Simulation summary

According to HSE06, Ca2ZnN2 (space group I4/mmm) has a computed minimum direct band gap of 1.97 eV. Experiment gives it a smallest direct gap of 1.9 eV (crystalline Ca2ZnN2, powder). At the r²SCAN level, Ti8AlC4 (space group P63/mmc) shows a net magnetization of 0.0 μB per atom. According to r²SCAN, the (112) surface of CoRh2Sn (space group I4/mmm, No. 139) has a surface energy per unit area of 1.5 J m⁻². At the r²SCAN level, Sc2CoZn (space group P4/mmm) shows a cell volume per atom of 17 Å^3/atom. At the r2SCAN+U level, CuO7Rb4Si2 (space group P-1, No. 2) shows a spin-spiral energy gain over the lowest collinear state of 0.0 meV per magnetic atom, a spin-spiral turn angle between the closest neighbors that turn, measured from collinear alignment of 0.00 ° and a turn angle per unit length of the magnetic spiral of 0 ° per nm. At the r²SCAN level, AlLaPd2Zn (space group P4/nmm, No. 129) shows a computed band gap of 0.0 eV. At the r2SCAN+rVV10 level, the (010) surface of BeCuGaSe3 (space group Cm, No. 8) shows a VBM depth below vacuum of 5.4 eV. At the r²SCAN level, Sc2(CN2)3 (space group R-3c) shows a ρ of 2.35 g/cm3, an E_hull (compound itself excluded from the hull) of -66 meV/atom and a cohesion energy of 6.29 eV atom⁻¹.